Calculated properties

[DFT-PBEsol] scheelite-type barium tungstate (No. 88), initial symmetry C2/c: B0 = 63 GPa [observed: bulk modulus 52 GPa (scheelite, 300 K, powder x-ray diffraction under pressure)]
[rVV10] WNbS2Se2 (R3m): B0 = 53 GPa
[DFT-PBEsol] CuIn3Sr2 (No. 8): B0 = 44 GPa
[DFT-PBEsol] AsBaLi2P (No. 107): B0 = 45 GPa
[DFT-PBEsol] BrMgSbSe2 (No. 12): B0 = 32 GPa
[SevenNet-l3i5 (machine-learned potential)] AlTa5 (No. 65) (remark: doubtful: it relaxed to a cell whose proportions differ from the given one's by over 8%): B0 = 189 GPa
[PET-MAD-S 1.6+D3(BJ) (machine-learned potential)] GeSi4C5 (I-4m2): B0 = 206 GPa
[DFT-PBEsol] Cd4N2BrI (R-3m): B0 = 75 GPa
[PET-OMat-S (machine-learned potential)] AuBa4Zn (No. 123): B0 = 16 GPa
[rigid-ion Morse (force field)] CaMgSn2O6 (R3): B0 = 138 GPa
[DFT-PBEsol] Ba3F3N (No. 221): B0 = 54 GPa
[DFT-PBEsol] AgMo5NbPt (No. 25): B0 = 252 GPa
[DFT-PBEsol] NiSi2Y2Zn (No. 25): B0 = 99 GPa
[DFT-HSE06] AuRh3Ta4 (No. 139): B0 = 251 GPa
[PET-MAD-S 1.6 (machine-learned potential)] CsAlSi (P-6m2): B0 = 34 GPa
[DFT-PBEsol] Ga2InSb3 (No. 21): B0 = 48 GPa
[SevenNet-l3i5 (machine-learned potential)] AsIn4NSb2 (No. 6): B0 = 42 GPa
[MACE-MPA-0 (machine-learned potential)] K3AgBr2 (I4/mmm): B0 = 11 GPa
[MACE-MPA-0 (machine-learned potential)] C4Hf3Nb (No. 47): B0 = 294 GPa
[DFT-PBEsol] CaPb2SnTe4 (P2/m): B0 = 44 GPa
[DFT-PBEsol] lead(II) telluride (No. 194): B0 = 43 GPa [observed: PbTe (cubic, Fm-3m): bulk modulus 41 GPa (polycrystal, 293 K)]
[DFT-PBEsol] BaBiBrCa3Te2 (No. 71): B0 = 32 GPa
[PET-MAD-S 1.6 (machine-learned potential)] Au2ZnGeTe4 (I-42m): B0 = 51 GPa
[DFT-PBEsol] AuLiScTl (No. 216): B0 = 88 GPa
[MACE-MPA-0 (machine-learned potential)] ordered In0.5Ga0.5Se (No. 15): B0 = 17 GPa
[DFT-PBEsol] Ge2In2La (No. 164): B0 = 61 GPa
[DFT-PBEsol] ScPt7 (Fm-3m): B0 = 256 GPa
[DFT-PBEsol] Al2ScSi2 (No. 164): B0 = 86 GPa
[PET-OMat-S (machine-learned potential)] Si3GeSn2 (P3m1): B0 = 57 GPa
[DFT-PBEsol] ordered CsSnP0.5Sb0.5 (No. 156): B0 = 25 GPa
[EAM (force field)] AgAl3Ti2 (No. 156): B0 = 81 GPa
[PET-MAD-S 1.6 (machine-learned potential)] ordered Cs0.25Rb0.5K0.25I (No. 65): B0 = 10 GPa